Simulation summary

Measurements on LiBO2 (P21/c) find a = 5.853, b = 4.346 Å (monoclinic, infinite BO2 chains, single crystal, P2_1/c setting, single-crystal XRD, on the paper's own axes). Calculations on monoclinic LiBO2 (lithium metaborate) (space group P2_1/c) with vdW-DF-cx yield a unit-cell edge length a of 5.922 Å, a cell length b of 4.382 Å, a c of 6.386 Å and a β angle of 116.15 °. Measurements on Fe3O4 (Fd-3m) find a volume of 10.57 Å³/atom (diffraction). Calculations on cubic ferroferric oxide with PBE+D3 (remark: D3 may have made this false) yield a mean atomic volume of 10 Å3/atom. In the lab, CaO (Fm-3m) shows a longitudinal speed of sound of 8.118 km/s (rock salt, 298 K, Hill average of single-crystal constants, ultrasonic pulse), a transverse speed of sound of 4.92 km/s (rock salt, 298 K, Hill average of single-crystal constants, ultrasonic pulse) and a Debye temperature of 673 K (rock salt, 298 K, from elastic constants, Hill average, pulse ultrasonics). With BLYP, we obtain for B1 quicklime a longitudinal elastic wave velocity of 7.83 km/s, a shear wave velocity of 4.72 km/s and a Debye temperature (ΘD) of 638 K. Calculations on hexagonal Bi3(TeO6)(BO3) (space group P6_3) with PBE yield a theoretical energy band gap of 2.7 eV. Calculations on stannite-type CCoTS (at the r2SCAN geometry) with B3LYP yield a theoretical energy band gap of 1.8 eV. In experiments on Ca2N (R-3m), a = 3.624, c = 19.1 Å (powder diffraction). With optB88-vdW, we obtain for Ca2N (space group R-3m) a unit-cell edge length a of 3.575 Å and a c of 18.961 Å. As measured, SnF4 (I4/mmm) has a formation enthalpy of -2.428 eV/atom. With MACE-MPA-0 (a learned potential that was trained on PBE), at its own relaxed structure and not DFT's, we obtain for tetragonal SnF4 (tin tetrafluoride) (space group I4/mmm) a formation energy from the elements of -2.3 eV atom⁻¹. Calculations on half-Heusler ZrNiSn (space group F-43m) with PBE+D3 yield an elastic stiffness constant C33 of 254 GPa, an elastic stiffness constant C44 of 71.7 GPa and an elastic stiffness constant C66 of 71.7 GPa.